Calculated properties

Task: estimate the r2SCAN meta-GGA result for 1T-zirconium(IV) telluride.
Answer: volume 33 Å³ per atom

Q: What does r²SCAN+rVV10 give for Ta2Se3 (P-6m2) (no spin)?
A: The volume is 21 Å³ per atom.

Task: estimate the r²SCAN+rVV10 result for Rb3Cu3As2 (P63mc).
Answer: volume 29 Å³ per atom

Q: What does r²SCAN+rVV10 give for CsTlO (C2/m)?
A: The volume is 27 Å³ per atom.

Task: estimate the r2SCAN meta-GGA result for CaTiB2O6 (C2/c).
Answer: volume 9 Å³ per atom

Q: What does r²SCAN+rVV10 give for rock-salt columbium carbide?
A: The volume is 11 Å³ per atom.
In the lab, it shows a volume of 11.16 Å³/atom (diffraction).

Q: What does r2SCAN meta-GGA give for EuGa2Al2 (I4/mmm)?
A: The volume is 20 Å³ per atom.

Q: What does r2SCAN meta-GGA give for rutile germanium(IV) oxide?
A: The volume is 9 Å³ per atom.
In experiments on it, the volume is 9.22 Å³/atom (diffraction).

Q: What does r2SCAN meta-GGA give for LaLu2Cu4 (Immm)?
A: The volume is 20 Å³ per atom.

Task: estimate the r2SCAN meta-GGA result for MgRhAu (P4/nmm).
Answer: volume 16 Å³ per atom

Q: What does r2SCAN meta-GGA give for Cs2Al2O(PO4)2 (P-1)?
A: The volume is 17 Å³ per atom.

Q: What does r2SCAN meta-GGA give for Ca2MgSb2 (Pnma)?
A: The volume is 30 Å³ per atom.